Simulation summary

Within DFT-r2SCAN, Y₃Zr₇Si₈ in P1 is found to have a formation energy of -0.89 eV/atom.
Within r²SCAN+U, CsFeTiO₄ in R3̄m is found to have a magnetization M of 0.00 μB/atom.
BiMn₄O₃(SeO₃)₃ in P1 was studied in r²SCAN+U, where its cell volume per atom equals 12.5 Å³ per atom.
CsI₃ in Cmcm was studied in DFT-PBE, where its formation energy equals -0.83 eV/atom. Measurements on CsI3 (Pnma) find a formation enthalpy of -361.9 kJ/mol (298.15 K, National Bureau of Standards evaluation of measurements).
Within G0W0 from r²SCAN, CsLiSi₂ in Fd3̄m (start: r²SCAN) is found to have a smallest direct quasiparticle gap from G0W0 on top of r2SCAN of 1.59 eV and an energy difference between the lowest direct and fundamental quasiparticle gaps (G₀W₀, r²SCAN starting point) of 0.00 eV.
SnS in Ama2 was studied in DFT-HSE06, where its calculated band gap equals 0.72 eV. Experimentally, SnS (orthorhombic distorted rocksalt) has a band gap of 1.1 eV.
Ti₇N₃ in R3̄m was studied in DFT-r2SCAN, where its site magnetic moment (max.) equals 0.63 μ_B, its magnetization equals 0.00 T, its absolute spin polarisation at the Fermi level equals 0.0 % and its energy change from FM to the most stable non-FM ordering equals -5 meV per magnetic atom.
La₃Ag₃Sb₄ in I4̄3d was studied in DFT-HSE06, where its calculated smallest direct band-gap energy E_g,dir equals 0.93 eV.
double perovskite Sr₂LuTaO₆ was studied in r²SCAN, of the electrons alone, at long wavelengths, where its index of refraction (n) equals 2.029 and its double refraction equals 0.009.
CuFeGaO4 in C2/c was studied in DFT-r2SCAN, where its magnetization M equals 0.00 μB/atom.
ilmenite NaBiO3 in R-3 was studied in r²SCANh, where its cell volume per atom equals 14.2 Å³ per atom. In experiments on NaBiO3 (R-3), the volume is 14.30 Å³/atom (diffraction).
Within DFT-r2SCAN, Ce₂CdSb₄ in P4̄m2 is found to have a site magnetic moment (max.) of 0.94 μ_B, a magnetization of 0.00 T, an absolute spin polarisation at the Fermi level of 0.0 % and an energy change from FM to the most stable non-FM ordering of -7 meV per magnetic atom.
KBiP₂S₆ in P2₁ was studied in DFT-PBE, where its magnetization M equals 0.00 μB/atom.
Within DFT-HSE06, LiGdCl₄ in I4₁/a is found to have a calculated band gap of 5.80 eV.
Within r²SCAN+rVV10, NaNbN2 in P63/mmc is found to have a magnetization M of 0.00 μB/atom.
Within DFT-r2SCAN, UAu5 in F-43m is found to have a ρ_calc of 16.95 g/cc, a decomposition energy ΔE_d (compound minus competing phases) of 31 meV atom⁻¹, a cohesion energy of 4.04 eV/atom and a D(E_F) of 0.41 per eV per atom.